When V2O5 [C2] is calculated with r2SCAN, the crystal density is 3.34 g/cm^3, the decomposition energy ΔEd (compound minus competing phases) is 40 meV/atom and the energy of cohesion is 5.80 eV/atom. In the lab, V2O5 (Pmmn) shows a density of 3.4 g/cm³ (given as relative density) and a cohesive energy of 5.56 eV per atom.
We ran HSE06 on In2Al2Sb2O7 [P-3m1, #164] and found that its calculated VBM–CBM gap is 3.60 eV.
When MnCr2Se4 [C2/m, #12] is calculated with r2SCAN, the volume per atom is 20.9 Å³/atom.
When Hf6Be16B7 [Fm-3m] is calculated with r2SCAN, the crystal density is 7.63 g/cm^3, the decomposition energy ΔEd (compound minus competing phases) is 451 meV/atom, the energy of cohesion is 5.00 eV/atom and the Fermi-level density of states is 0.20 per eV per atom.
We ran DD-r2SCANH with spin-orbit coupling on CuGa5Se8 [P-42m, #111] and found that its calculated VBM–CBM gap is 1.58 eV.
When TlPb2Bi [I4/mmm] is calculated with r2SCAN+rVV10, the ΔHf is 0.01 eV/atom.
We ran r2SCAN+rVV10 on perovskite-type RbNbO3 [Amm2] and found that its net magnetic moment μ is 0.00 μ_B/atom.
We ran PBEsol on RaPdAs2 [Cmcm, #63] and found that its ξ_clean is 1074 nm, its λ × mean-squared phonon energy is 85 meV², its clean-limit London penetration depth is 68 nm and its ωln is 10.8 meV.
When CaZn2As2 [P-3m1, #164] is calculated with r2SCAN, the volume per atom is 20.8 Å³/atom. In the lab, it shows a volume of 21.03 Å³/atom (diffraction).
When Y2GeCl2 [R-3m, #166] (temperature: 600, bands: hse06) is calculated with Boltzmann transport at a constant relaxation time (r2SCAN's bands fitted to HSE06's, with spin-orbit coupling), the thermopower of the undoped material at 600 K is -283 uV/K.
When Zr5Os [C2/m, #12] is calculated with a learned potential, harmonic, on a structure that the potential relaxed and DFT didn't, the lowest Γ-point optical phonon frequency from a machine-learned potential (negative if imaginary) is 77 1/cm, the highest Γ-point phonon frequency without LO-TO splitting (machine-learning potential) is 213 1/cm, the lowest phonon frequency at cell-doubling wavevectors from a machine-learning potential (negative if imaginary) is 45 1/cm, the largest imaginary phonon frequency from a machine-learning potential (given as negative, 0 if none) is 0 1/cm, the MLIP maximum phonon frequency is 219 1/cm and the mean phonon frequency ⟨ω⟩ (MLIP) is 136 1/cm.
When half-Heusler LiMgBi is calculated with HSE06, the net magnetic moment μ is 0.00 μ_B/atom.